Formula; Space group; System; expt.; Theory; Remark; Computed lowest direct bandgap [eV]
ordered Ge0.5Si0.5O2; P21/c; -; -; GLLB-SC; -; 4.828
InSbNP; P3m1; -; -; WC; -; 0.233
Ba3HfSn2O9; P4/mmm; (001)-plane biaxial strain: -3%; -; GGA-PBEsol; -; 2.021
K4ZnP2; R-3m; +4.5% equibiaxial strain in (0001), other strain components zero; -; B3LYP; -; 1.965
GeZnO2; P3m1; -; -; GGA-PBEsol; -; 0.507
ordered InSe0.625S0.375; P3m1; -; -; HSE06@PBE; -; 1.084
zinc-blende InP; F-43m; +2% biaxial strain in the (001) plane, other dimensions held; unstrained InP (cubic (-43m), F-43m): band gap 1.35 eV; GW (G0W0@PBEsol); -; 0.861
ordered InSe0.25S0.75; Pm; -; -; GW (G0W0@PBE); -; 2.039
ordered Sn0.25Ge0.25Si0.5O2; P2/m; -; -; GGA-PBEsol; -; 2.084
WMoS2Se2; P3m1; -; WMoS2Se2 (alloy, P63/mmc): optical gap 1.74 eV (nanostructure, UV-Vis absorbance); r²SCAN+rVV10; -; 1.050
SnO; -; two-dimensional structure, ε_yy = +4%, other strain components zero, y in-plane and ⊥ shortest lattice vector; -; LDA; -; 2.764
ferroelectric orthorhombic HfO2; -; uniaxial [010] strain of -1.6%; unstrained HfO2 (phase not stated): smallest direct gap 5.9 eV; HSE06@PBE; -; 6.532
BaTi2O5; C2; -; -; HSE; -; 4.081
Ba2ZrSnO6; P4/mmm; P = 8 GPa, relaxed from Amm2; BaZr0.5Sn0.5O3 (alloy, Pm-3m) at ambient pressure: band gap 4.2 eV (UV-vis diffuse reflectance at room temperature); HSE06@PBE; -; 6.077
ordered W0.75Mo0.25O3; P4/mmm; uniaxial [100] strain of -3%; -; GGA-PBEsol; doubtful: the gap is so narrow that the bands may be crossed or inverted; 0.289
ordered Sn0.5Si0.5O2; Pmn21; (001)-plane biaxial strain: -0.5%; -; r²SCAN; -; 2.504
InAlO3; R32; (0001)-plane biaxial strain: -3%; -; GGA-PBEsol; -; 3.098
orthorhombic LaInO3; Pnma; -; -; r²SCAN0; -; 5.216
WMoS4; P-6m2; +1.5% biaxial strain in the (0001) plane; unstrained Mo0.5W0.5S2 (alloy, 2H, P63/mmc): smallest direct gap 1.94 eV (80 K, reflectance spectroscopy); PBE+D3(BJ); -; 1.379
YN; P63/mmc; initial structure: NiAs type; YN (Fm-3m): smallest direct gap 1.45 eV (powder, optical absorption edge); B3LYP; -; 1.761
SnPtS4; -; two-dimensional structure, biaxial strain ε_∥ = +1%; -; HSE; -; 2.635
TiGe; F-43m; using the SnGe cell parameters; -; GGA-PBEsol; -; 0.397
Sc2GaN3; P-3m1; -0.5% biaxial strain in the (0001) plane; -; GGA-PBE; -; 1.972
ordered BeZn0.5Cd1.5Te3; P1; -; -; GGA-PBEsol; -; 1.355
HgCd2S2Se; Imm2; -; -; PW91; -; 0.311
ordered Hf0.5Ti0.5O2; I-4m2; +2% equibiaxial strain in (001), other strain components zero; -; GGA-PBEsol; -; 2.385
CsAlSiO4; Pna21; +3.6% shear strain between [010] and [001]; -; HSE; -; 6.435
spinel CdIn2O4; -; (110)-plane biaxial strain: -1%; -; HSE06@PBE; -; 2.399
ordered Al0.75In0.25Sb0.5As0.5; Pmm2; -; -; GGA-PBEsol; -; 0.373
ordered Hg0.5Cd0.5S0.75Se0.25; P3m1; (11-20)-plane biaxial strain: -0.5%; -; r²SCAN; -; 0.154
ordered W0.25Mo0.75S1.25Se0.75; Cm; (100)-plane biaxial strain: +2.4%; -; r²SCAN+D3(BJ)-ATM; -; 1.325
Sc2AlN3; Immm; (001)-plane biaxial strain: +3%; -; LDA; -; 1.536